Computed values

Calculations on NiCoFe2Ge8 [Immm, #71] (under biaxial strain of +1.6% in the (010) plane) with DFT-r2SCAN yield a density of states within about 0.4 eV of the Fermi level of 0.279 states/eV per atom, a spin polarisation near the Fermi level of 30.47 % and a largest spin moment on one atom of 1.075 μB. Calculations on PtN2 [Pa-3, #205] (under biaxial strain of -1.6% in the (001) plane) with DFT (LDA) yield a volume of 8.8 Å³ per atom. With DFT-HSE06, we obtain for AlScAg2STe3 [P1, #1] a calculated band gap of 2.15 eV. Calculations on Ir2VTa [I4mm, #107] with DFT-PBEsol yield a density of states within about 0.4 eV of the Fermi level of 0.936 states/eV per atom. Calculations on C [C2/m, #12] (-0.5% strain applied along the [100] axis) with SCC-DFTB (tight binding) yield a volume of 6.0 Å³ per atom. In experiments on unstrained C (Fd-3m), the volume is 5.67 Å³/atom (diffraction). Calculations on PdAg3PtNb [C2/m, #12] with DFT-PBEsol yield an energy of formation of -0.08 eV per atom. Calculations on Pd2SbTe3 [P-3m1] with rev-vdW-DF2 yield an energy of formation of -0.30 eV per atom. With PBEsol+D3, we obtain for C4H4Cl2 [P-1, #2] (pressurized to 3 GPa) a mean electron mass of 0.96 electron masses. With DFT-r2SCAN, we obtain for NiCuO2 [C2/m, #12] (ferromagnetic alignment) a volume of 9.5 Å³ per atom. Calculations on NaCd2AlTe4 [I-42m] with DFT (LDA) (remark: doubtful: it includes the strain energy of another functional's geometry) yield an energy of formation of -0.47 eV per atom. With LAK, we obtain for WTiO5 [Amm2, #38] (remark: doubtful: it includes the strain energy of another functional's geometry) an energy of formation of -2.69 eV per atom. Calculations on C2H5N3O3 [Cc, #9] with r²SCAN+D3(BJ) yield a shortest distance from O to its first shell of neighbours of 1.019 Å and a longest distance from O to its first shell of neighbours of 1.240 Å. With PET-OMat-S (machine-learned potential), we obtain for Pt3La2Mg2 [R-3m, #166] a volume of 23.2 Å³ per atom. Calculations on Cd2GaFe3 [P4/mmm, #123] with DFT-HSE06 (remark: doubtful: it includes the strain energy of another functional's geometry) yield an energy of formation of 0.18 eV per atom. Calculations on ScNi2InN [P4/mmm] with PET-OMat-S (machine-learned potential) (remark: without LO-TO splitting) yield a top optical phonon of 570 cm⁻¹. With MS-PBEl, we obtain for Sc5Sb [Cmmm, #65] (pressurized to 2 GPa) a density of states within about 0.2 eV of the Fermi level of 1.467 states/eV per atom. Calculations on C40 VSi2 [P6_222, #180] (biaxially strained by +1% in the (11-20) plane, cell otherwise fixed) with MS-B86bl yield a density of states within about 0.2 eV of the Fermi level of 0.573 states/eV per atom, an energy relative to the unstrained cell of 4.016 meV/atom and a mean in-plane stress, positive in tension of 4.808 GPa. With DFT-HSE06, we obtain for Si7C5Ge2 [R3m] a calculated band gap of 0.00 eV. Calculations on Ti2La2O7 [C2/m, #12] with DFT-r2SCAN (remark: doubtful) yield a hole mass (harmonic mean over directions) of 1.609 m_e. With r²SCAN+D3(BJ), we obtain for HfSnPtS6 [P3m1] (on the lattice of HfSnPtSe6) a calculated band gap of 1.01 eV. Calculations on SnFe5 [P4/mmm, #123] with AM05 yield a calculated band gap of 0.00 eV. Calculations on Bi2SrO6 [P-31m, #162] (pressurized to 5 GPa) with PET-OMAD-S (machine-learned potential) yield a volume of 15.0 Å³ per atom. Experimentally, Bi2SrO6 (P-31m) at ambient pressure has a volume of 15.77 Å³/atom (diffraction). With DFT-PBEsol, we obtain for ScY3O6 [R3, #146] (+1.6% axial strain along [0001] at fixed cross-section) (remark: doubtful) a hole mass (harmonic mean over directions) of 2.627 m_e. Calculations on IrKTe2 [R-3m, #166] with DFT-r2SCAN yield an energy of formation of -0.64 eV per atom. Calculations on C6H10Cl4N4Pt [P-1, #2] (pressurized to 0.5 GPa) with rVV10 (remark: doubtful) yield a hole mass (harmonic mean over directions) of 4.444 m_e. Calculations on Zn3Mg4O7 [R3m, #160] (under biaxial strain of -3% in the (11-20) plane) with DFT-r2SCAN yield a volume of 9.1 Å³ per atom. With r²SCAN+rVV10, we obtain for C2H9N4O4P [Cc, #9] (remark: doubtful) a hole mass (harmonic mean over directions) of 5.029 m_e. Calculations on Co3Ni2AgIn2 [R3m] (on the lattice of Pd3Ni2AgIn2) with DFT-HSE06 yield a net moment of 0.94 μB per atom. With DFT-HSE06, we obtain for Pb3Mg2S5 [I4/mmm] a calculated smallest direct gap of 1.157 eV. With DFT-r2SCAN, we obtain for Nb2V2C3 [C2/m, #12] a density of 6.872 g/cm³, a mean distance to the nearest neighbour of 2.065 Å, a lattice constant a of 9.844 Å, a lattice constant b of 3.025 Å, a lattice constant c of 5.310 Å and a β of the conventional cell of 98.22 °. With PET-MAD-S 1.6 (machine-learned potential), we obtain for Sn2PbCaO6 [Pmm2, #25] (pressurized to 6 GPa) a volume of 13.0 Å³ per atom. With r²SCAN+D3(BJ), we obtain for AlGa2N2Sb [P6_3mc, #186] (pressurized to 1 GPa) a change in volume of -1.632 %.